| Crystal | Symmetry | System | Method | Result | measured |
|---|---|---|---|---|---|
| rhombohedral Zr$_{5}$C$_{2}$N$_{3}$ | R-3m | -2.4% biaxial strain in the (0001) plane | DFT (PBEsol) | lattice constant a 3.180 Å; lattice constant c 40.46 Å; density 7.343 g/cm³; mean distance to the nearest neighbour 2.267 Å; shortest distance from C to its first shell of neighbours 2.267 Å; longest distance from C to its first shell of neighbours 2.277 Å | - |
| orthorhombic CuAlAsBr | I2$_{1}$2$_{1}$2$_{1}$ | +0.8% biaxial strain in the (001) plane | DFT (PBE) | lattice constant a 5.955 Å; lattice constant b 6.157 Å; lattice constant c 11.36 Å; density 3.914 g/cm³; mean distance to the nearest neighbour 2.395 Å; shortest distance from Al to its first shell of neighbours 2.416 Å | - |
| moissanite-6H (SiC) | - | +1.5% biaxial strain in the (0001) plane | DFT (PBE) | lattice constant a 3.141 Å; lattice constant c 15.14 Å; density 3.087 g/cm³; mean distance to the nearest neighbour 1.903 Å; shortest distance from Si to its first shell of neighbours 1.901 Å; longest distance from Si to its first shell of neighbours 1.918 Å | unstrained SiC (α (6H), P63mc): density = 3.2 g/cm³; unstrained SiC (α, hexagonal, P63mc): a = 3.073, c = 15.08 Å |
| E-phase TiNiSi | - | at 6 GPa | DFT (PBE) | lattice constant a 6.089 Å; lattice constant b 3.626 Å; lattice constant c 6.963 Å; density 5.817 g/cm³; mean distance to the nearest neighbour 2.377 Å; shortest distance from Ti to its first shell of neighbours 2.558 Å | TiNiSi (Pnma): a = 6.139 Å (powder, Guinier X-ray diffraction, on the paper's own axes) |